crystal, space group, system, theory, remark, result, experiment
Ga3Te2Se, C2/m, "sheet, 1 layer", HSE06@PBE, -, VBM depth below vacuum 5.50 eV, -
rhombohedral ordered In1.5Al0.5O3, No. 146, -, PBEsol, doubtful, directionally averaged hole effective mass (harmonic mean) 2.467 m₀, -
TiO2-II, -, "neutral V_Ti defect, O-rich case, periodic cell with 24 atoms", PBEsol, -, formation enthalpy 6.02 eV, -
dhcp Co, No. 194, -, PBEsol, -, magnetic moment per atom 1.58 μB per atom, Co (close-packed): saturation moment per atom 1.7 μB
monoclinic ordered Mg0.2Cd0.8Se, No. 8, "neutral V_Se defect (site 1 of 5), 30-atom supercell, referenced to the pure elements", PET-OMat-S+D3(BJ) (machine-learned potential), -, formation enthalpy 2.91 eV, -
zincblende BP, No. 216, "(110) surface, t_film = 4.8 Å", revPBE, -, E_vac − EF 5.76 eV, -
orthorhombic Ti2HgSn, No. 47, "(110) surface, t_film = 9.7 Å", LDA, -, computed energy band gap 0.00 eV, -
CdHgZnS3, Cm, -, PBE+D3, doubtful: it includes the strain energy of another functional's geometry, E_f -0.65 eV atom⁻¹, -
hexagonal SnMoS4, No. 187, "P_S defect (next to 3 Mo), substituted fraction x = 1/16", vdW-DF2, doubtful, M_tot per cell 0.082 Bohr magnetons; largest atomic spin magnetic moment 0.026 Bohr magnetons, -
tetragonal ordered Zr0.5Hf0.5O2, No. 119, "neutral V_Hf defect, cell size N_atoms = 30", PBEsol, -, M_tot per cell 4 Bohr magnetons; largest atomic spin magnetic moment 0.534 Bohr magnetons, -
3R-WS2, No. 160, "two-dimensional structure, 2L", PBE+D3(BJ), -, conduction-band effective mass 0.68 m₀, -
orthorhombic ZrMoP2, No. 44, -, WC, -, N(E) within ~0.2 eV of EF 0.292 states/eV per atom; Fermi-surface average of vF 2.637 10⁵ m/s, -
γ-TaNO, -, "(001) surface, t_film = 12.8 Å", PET-MAD-S 1.6+D3(BJ) (machine-learned potential), -, surface energy γ 1.40 J/m2, -
IrCoSi2, P21, "(001) surface, 9.2 Å film", PET-OMat-S (machine-learned potential), -, surface energy γ 1.43 J/m2, -
hcp Y, P63/mmc, "(10-11) surface, 13.6 Å film", PBEsol, -, N(E) within ~0.2 eV of EF 2.136 states/eV per atom, -
Sc2InAl3N6, P31m, -, PBEsol, -, elastic stiffness coefficient c13 118.2 GPa; elastic stiffness coefficient c33 273.7 GPa; elastic stiffness coefficient c44 58.29 GPa, -
In2GaAs3, I-4m2, "(100) surface, 8.3 Å film", LAK, doubtful: it includes the strain energy of another functional's geometry, surface energy γ 0.57 J/m2, -
monoclinic LuFeGaO4, No. 8, -, PBE, -, magnetic moment per atom 0.57 μB per atom, -
rhombohedral Sc2InAlO6, No. 146, "neutral O_i defect, cell size N_atoms = 40", LAK, -, computed width of the largest electronic gap close to EF 4.075 eV; computed E_gap (HOMO-LUMO) 4.075 eV, -
rhombohedral PbBr2, No. 166, "two-dimensional structure, 1-layer", r2SCAN+rVV10, -, VBM depth below vacuum 7.35 eV, -
AlTaO4, C2/m, "neutral Al vacancy, 36-atom cell", LDA, -, M_tot per cell 3 Bohr magnetons; largest atomic spin magnetic moment 0.707 Bohr magnetons, -
Be2Al3GaO8, Pm, -, PBE, -, "density 3.245 g/cm3; average nearest-neighbor distance 1.722 angstrom; a 7.629 angstrom; lattice parameter b 2.976 angstrom; c-axis lattice parameter 7.641 angstrom; ∠(a, c) of the conventional cell 118.9 °", -
SrTe, -, "(110) film, about 9 Å thick, with Zn for the outermost Sr", HSE06, -, computed minimum vertical band gap 0.754 eV, -
rhombohedral WTeO6, No. 148, "(10-10) surface, t_film = 5.9 Å", PBE, -, CBM depth below vacuum 6.55 eV, -
CdGePAs, R3m, "(11-20) surface, 8.2 Å film", PBE, doubtful: it includes the strain energy of another functional's geometry, surface energy γ 0.37 J/m2, -
Y4MgZnSe8, I-4m2, "As substituting for Se (next to 1 Mg and 3 Y), 1 in 16", PBE, doubtful, M_tot per cell 0.224 Bohr magnetons; largest atomic spin magnetic moment 0.061 Bohr magnetons, -
monoclinic MoReS2Te2, No. 8, "two-dimensional structure, 1-layer", vdW-DF-cx, doubtful, E_vac − EF 3.78 eV, -
α-Ti3O5, -, "(001) surface, t_film = 14.6 Å", PBE, doubtful: it includes the strain energy of another functional's geometry, surface energy γ 0.95 J/m2, -
C49 HfSi2, Cmcm, -, PET-OMat-S (machine-learned potential), -, atomic volume 16.4 Å^3/atom, volume 16.23 Å³/atom (diffraction)
rhombohedral InTe, No. 160, "two-dimensional structure, 2L", r²SCAN, -, CBM depth below vacuum 3.95 eV, -
TiMoS4, Cm, "sheet, 2 layers", PBE+D3(BJ), -, cleavage energy 0.59 J/m2, -
SnSSe, -, two-dimensional structure, PBEsol, doubtful, VBM depth below vacuum 6.12 eV, -